Formula, Space group, System, Functional, Remark, Result, experiment
BeCd3SeTe3, R3m, -, SevenNet-0 (machine-learned potential), -, compression modulus 40 GPa, -
Br3ClCs2I2Sn, Fmm2, -, LDA, doubtful, directionally averaged hole effective mass (harmonic mean) 0.776 m_0, -
B3GaP2Sb2, Cmm2, -, PBEsol, -, θD^el 488.1 K, -
LiO6Sc2Ta, R3, (0001)-plane biaxial strain: +0.75%, r²SCAN+D3(BJ), -, strain energy 1.311 meV atom⁻¹; average of the two in-plane principal stresses (tension taken as positive) 2.444 GPa, -
Al4Co, I4/mmm, strained +2.25% in shear between [110] and [001], PBEsol, -, dimensionless electron–phonon coupling λel-ph 0.326; mean free path le of conduction electrons at room temperature 12.54 nm, -
BrINa4O, I4mm, -, HSE06, -, calculated smallest direct gap 3.510 eV, -
LiMgNaTe2, P3m1, -, PBEsol, -, static relative permittivity 9.4, -
BaCaSnBi, Pmmm, -, PBEsol+D3(BJ), -, density of states N(E) averaged over approximately EF ± 0.2 eV 0.536 states/eV per atom; ⟨vF⟩ 7.306 10⁵ m/s, -
Ge3PdPt5, Amm2, -, PET-OMat-S (machine-learned potential), -, compression modulus 171 GPa, -
Ba2O6TiZr, C2/m, same cell size and shape as Sr2ZrTiO6, HSE06, -, calculated smallest direct gap 4.053 eV, -
C2N2NiSSe, Cm, -, r²SCAN+rVV10, -, cell length a 10.51 Å; lattice constant b 3.689 Å; c-axis lattice parameter 6.102 Å; volumetric mass density 3.195 g cm⁻³; average nearest-neighbor distance 1.433 Å; conventional-cell β 103.1 deg, -
Cl6HgSn, R-3, -, PBEsol, -, compression modulus 23 GPa, -
zincblende beryllium telluride, -, strained +6.75% in shear between [110] and [001], DD-RSH-CAM, -, calculated energy gap 2.55 eV, unstrained BeTe (F-43m): band gap = 2.8 eV (indirect)
AuHfNbTa, F-43m, -, HSEsol+SOC, -, calculated energy gap 0.00 eV, -
FNa2O2Rh, P-3m1, -, B3LYP, -, calculated energy gap 3.70 eV, -
Ba3O9SnTi2, P-3m1, -, SevenNet-0 (machine-learned potential), -, shear modulus (VRH average) 93.85 GPa; E_VRH 234.2 GPa; C11 284.6 GPa; C12 93.61 GPa; C13 87.68 GPa; C33 285.6 GPa, -
La4Cu3Ge, Pmm2, -, optB88-vdW, doubtful: it includes the strain energy of another functional's geometry, ΔHf -0.30 eV atom⁻¹, -
LaYAuPd, F-43m, -, PBEsol, -, C44 12.99 GPa; ħω_p (directional average) 5.079 eV; mean ρ0 × λ over crystal directions 9.977 10⁻¹⁶ Ω m²; Poisson's ratio from the Hill-averaged bulk and shear moduli 0.417; polycrystalline longitudinal sound velocity 3.330 km/s; transverse wave speed cT in a polycrystalline solid 1.257 km/s, -
spinel magnesium orthogermanate, -, -, LDA, -, cell volume per atom 9.9 Å^3/atom, volume = 10.01 Å³/atom (diffraction)
MgSr5, R32, -, PBEsol, -, cell volume per atom 46.4 Å^3/atom, -
CuIO6Sr, P312, -, HSE06, -, cell volume per atom 13.6 Å^3/atom, -
Co2P2Zr, P-3m1, at p = 3 GPa, PBEsol, without LO-TO splitting, ω_max(Γ) 428 cm^-1, -
Al4At4SeTe3, P1, at p = 2 GPa, rVV10, without LO-TO splitting, ω_max(Γ) 370 cm^-1, -
KNaSnSr, F-43m, -, PBEsol, without LO-TO splitting, ω_max(Γ) 143 cm^-1, -
La2Mn4AlGa3C2, I4mm, -, MACE-MPA-0 (machine-learned potential), -, cell volume per atom 15.3 Å^3/atom, -
La3MgN, P4/mmm, on the lattice of La3ZnN, PBEsol, -, density of states N(E) averaged over approximately EF ± 0.2 eV 0.752 states/eV per atom; ħω_p (directional average) 4.353 eV; free-carrier plasma energy in the ab plane 4.686 eV; ωp ∥ c 3.595 eV; mean ρ0 × λ over crystal directions 13.10 10⁻¹⁶ Ω m²; resistivity–mean free path product in the basal plane 11.04 10⁻¹⁶ Ω m², -
C2HgN2Se2, P21/c, -, r²SCAN+D3(BJ), -, cell volume per atom 21.2 Å^3/atom, -
Au3Cu5, Cmmm, -1.2% biaxial strain in the (001) plane, PBEsol, -, cell volume per atom 13.5 Å^3/atom, -
LaTa2Ge2, I4/mmm, -, PBEsol, -, density of states N(E) averaged over approximately EF ± 0.2 eV 0.333 states/eV per atom; shear modulus (VRH average) 45.65 GPa; E_VRH 122.7 GPa; C11 161.4 GPa; C12 154.6 GPa; C13 80.06 GPa, -
LiNa7S4, Pm, -, r2SCAN, -, ΔHf -1.28 eV atom⁻¹, -
Hf2ZrRh6Ga3, Immm, -, SG4, -, cell volume per atom 15.1 Å^3/atom, -
rhombohedral CuLaO3, -, under uniaxial strain of +1.2% in the [11-20] direction, MACE-MPA-0 (machine-learned potential), -, cell volume per atom 11.9 Å^3/atom, unstrained CuLaO3 (R-3c): volume = 11.54 Å³/atom (diffraction)